DFT results

At the GGA-PBE level, YScTa2O8 (space group P2) shows a ΔEf of -3.21 eV atom⁻¹. According to r²SCAN, Sn2SeS (space group P4/mmm) has a maximum zone-centre phonon frequency ω_max of the modelled cell of 98.82 cm^-1. According to GGA-PBEsol, SnGe2C (space group R3m) has a lattice parameter a of 3.770 Å and a unit-cell edge length c of 18.75 Å. At the GGA-PBE level, TaAl (space group P4/mmm) shows a lattice parameter a of 2.833 Å and a unit-cell edge length c of 4.189 Å. According to LDA, the (1 0 0) face of Ni3Sn (space group Pmmn) (d_slab = 10.5 Å) has a vacuum work function of 5.06 eV. At the GGA-PBEsol level, Mg2CrMoO8 (space group Amm2) shows a ΔEf of -2.29 eV atom⁻¹. According to GGA-PBE, Nb2CAl (space group R-3m) has a DOS within ~0.4 eV of EF of 0.547 states/eV per atom. According to HSE06@PBE, MgZn3O4 (space group P3m1) has a calculated minimum direct energy gap of 3.009 eV. As measured, Mg0.25Zn0.75O (alloy, wurtzite, P63mc) has a band gap of 3.8 eV (film, 300 K, optical absorption). At the r²SCAN level, zinc-blende aluminum phosphide shows an average volume per atom of 20.5 Å3/atom. At the r²SCAN level, the (1 0 0) face of RuCoNiSi6 (space group Imm2) (d_slab = 3.8 Å) shows a DOS within ~0.2 eV of EF of 0.461 states/eV per atom. At the PET-OMat-S (machine-learned potential) level, an As-on-Se substitution in Sc2CuS3Se (space group P-6m2) (1 out of 4) (remark: doubtful: it includes the strain energy of another functional's geometry) shows a ΔE_sub of 1.59 eV. At the GGA-PBEsol level, a P-on-Ge substitution (site 3 of 5) in Si3Ge5 (space group P3m1) (with 20% phosphorus) shows a lattice parameter a of 3.973 Å, a unit-cell edge length c of 12.34 Å, an average distance from the dopant site to its 4 nearest neighbors of 2.331 Å and a volumetric strain based on volume per atom of -3.133 %. According to LDA, antimony sulfoiodide (space group Pnma) (remark: doubtful: it includes the strain energy of another functional's geometry) has a ΔEf of -0.74 eV atom⁻¹. When SbSI (phase not stated) is measured, the formation enthalpy is -25.4 kcal/mol (vapour pressure measurement). According to r²SCAN+D4, the (1 1 0) face of MgZnO2 (space group P4/mmm) (d_slab = 12.7 Å) has a CBM depth below vacuum of 2.63 eV. According to r²SCAN+rVV10, NiAgAl2 (space group R-3m) has a DOS within ~0.2 eV of EF of 0.350 states/eV per atom and a mean Fermi speed of 7.652 10⁵ m/s. According to r²SCAN+D4, BeCl2 (space group P-3m1) has a calculated energy band gap of 6.49 eV. At the r²SCAN level, the (1 0 0) face of In2BSb3 (space group Imm2) (d_slab = 8.4 Å) (remark: doubtful: it includes the strain energy of another functional's geometry) shows a specific surface energy of 0.38 J m⁻². According to GGA-PBEsol, neutral O at an interstitial site in AuSn4 (space group C2/c) (calculated in a cell of 30 atoms) has a DOS within ~0.4 eV of EF of 0.395 states/eV per atom. According to GGA-PBEsol, the (1 0 0) face of La3Sc (space group Imm2) (d_slab = 7.2 Å) has an average nearest-neighbor distance of 3.339 Å, a slab thickness d between the centres of the outermost atoms of 5.525 Å and a shortest interatomic distance of 3.240 Å. According to PBE0@PBE, Hf3ZrO8 (space group Amm2) has a calculated largest energy gap near the Fermi level of 7.148 eV and a calculated gap between the highest occupied and lowest unoccupied levels of 7.148 eV. According to LDA, the (0 0 1) face of Ag4WO4 (space group I4/mmm) (d_slab = 9.7 Å) has an ionization energy of 5.54 eV. According to PBE0@PBE, the (0001) face of alpha-quartz germanium dioxide (d_slab = 5.7 Å) has an ionization energy of 9.89 eV. At the LDA level, spinel cadmium indate shows an average volume per atom of 13.7 Å3/atom. As measured, it has a volume of 13.75 Å³/atom (diffraction). At the GGA-PBEsol level, the (0001) face of hcp cadmium (d_slab = 16.9 Å) shows a vacuum work function of 4.01 eV. When Cd (hexagonal close-packed, P63/mmc) is measured, the work function is 4.07 eV (photoelectric). According to GGA-PBEsol, an Al-on-Si substitution in silica (space group P6322) (1 out of 12) has a M_tot per cell of 1.002 μ_B. According to GGA-PBEsol, Ba2SrSi6 (space group P-3m1) has a B0 of 59 GPa. At the HSE03 level, Bi substituting for Te in In2Ga2Se3Te (space group P3m1) (1 in 4) (remark: doubtful) shows a M_tot per cell of 0.000 μ_B and a maximum spin magnetic moment on a single atom of 0.000 μ_B. At the rVV10 level, Th2SeS5 (space group Pm) shows a calculated minimum direct energy gap of 1.683 eV. According to MACE-MPA-0 (machine-learned potential), a neutral Mo-site vacancy in TaWMo2 (space group Fm-3m) (relative to the pure elements, supercell of 32 atoms) has a ΔEf of 3.55 eV. According to GGA-PBE, a neutral In-on-P antisite (site 2 of 2) in In3Ga3P2Sb4 (space group P2) (relative to the pure elements, supercell of 24 atoms) (remark: doubtful) has a ΔEf of 1.07 eV. According to HSE06@PBE, a (100)-oriented film of In3PAsSb (~9 Å thick ({100} of the parent tetragonal lattice), outermost As replaced by Bi) has a calculated minimum direct energy gap of 0.714 eV. At the GGA-PBEsol level, BaFe2P2 (space group I4/mmm) shows an average volume per atom of 17.4 Å3/atom. Experimentally, BaFe2P2 (I4/mmm) has a volume of 18.35 Å³/atom (diffraction).